Compound	Space group	System	lab value	Method	Remark	Result
Mo1 Se6 Te2 W3	Pm, monoclinic	-2.4% biaxial strain parallel to (001)	-	GLLB-SC	-	hole conductivity effective mass (directional harmonic mean) 0.616 m₀
molybdomenite (PbSeO₃)	-	-	-	LDA	-	lowest Γ-point phonon frequency excluding acoustic modes (imaginary reported as negative) 51.73 1/cm
WC-type NbN	-	-2.4% biaxial strain parallel to (0001)	-	RPBE	without LO-TO splitting	maximum zone-center phonon frequency (no LO-TO splitting) 530 1/cm
PbSiGe2	R3m	-	-	SevenNet-0 (machine-learned potential)	doubtful: it relaxed to a cell whose proportions differ from the given one's by over 8%	cell volume per atom 27.7 Å^3/atom
Ga7AlAs8	Cm	+1% biaxial strain in the (100) plane	-	PET-OMAD-S (machine-learned potential)	-	strain-induced change in total energy 2.011 meV atom⁻¹; mean in-plane stress σ∥ (positive = tensile) 1.397 GPa
Al4 Cd1 O7	C2/c, monoclinic	-1.2% strain applied along the [100] axis	-	r2SCAN	-	length of lattice vector a 12.48 angstrom; b 8.892 angstrom; c-axis lattice parameter 5.432 angstrom; ρ_calc 3.789 g/cm³; mean NN distance 1.789 angstrom; minimum first-shell coordination distance d_min of Al 1.730 angstrom
Hf1 S5 Se5 Zr4	P3m1, trigonal	-	-	PBE	doubtful: it includes the strain energy of another functional's geometry	ΔEf -1.47 eV atom⁻¹
InGa3Al2P6	P3m1	-	-	PBE+D3	-	hole conductivity effective mass (directional harmonic mean) 0.324 m₀
Al1 O4 Ta1	P4̄m2, tetragonal	under 4.5 GPa	Al1 O4 Ta1 (C2/m) at ambient pressure: volume 11.73 Å³/atom (diffraction)	PBE	-	cell volume per atom 9.8 Å^3/atom
Fe1 Nb1 O4	Cmmm, orthorhombic	+2% biaxial strain parallel to (001)	unstrained Fe1 Nb1 O4 (P2/c): volume 10.82 Å³/atom (diffraction)	PBEsol	not the ground state	cell volume per atom 11.4 Å^3/atom
TiMoCr2	Fm-3m	-	-	WC	-	D(E) averaged from about 0.2 eV below to about 0.2 eV above EF 1.008 states/eV per atom; Fermi-surface average of vF 4.198 10⁵ m/s
Ga1 In1 Se2	R3m, rhombohedral	+2.4% strain applied along the [112̄0] axis	-	PBE+D3(BJ)	-	length of lattice vector a 3.898 angstrom; c-axis lattice parameter 24.18 angstrom; ρ_calc 5.282 g/cm³; mean NN distance 2.569 angstrom; minimum first-shell coordination distance d_min of Ga 2.513 angstrom; distance from gallium to the furthest atom in its first coordination sphere 2.617 angstrom